Crystal & Space group & System & measured & Theory & Mean atomic volume [Å3/atom] \\
\hline
BaCoNi$_{3}$O$_{8}$ & No. 166 & - & - & r²SCAN & 13 \\
Ag2SnSe3 & Cmc21 & -1.5% biaxial strain in the (001) plane & - & r²SCAN & 27 \\
In6GaSb7 & R3 & - & - & r²SCAN & 34 \\
LuPd3 & Pm-3m & - & volume = 16.43 Å³/atom (diffraction) & rev-vdW-DF2 & 17 \\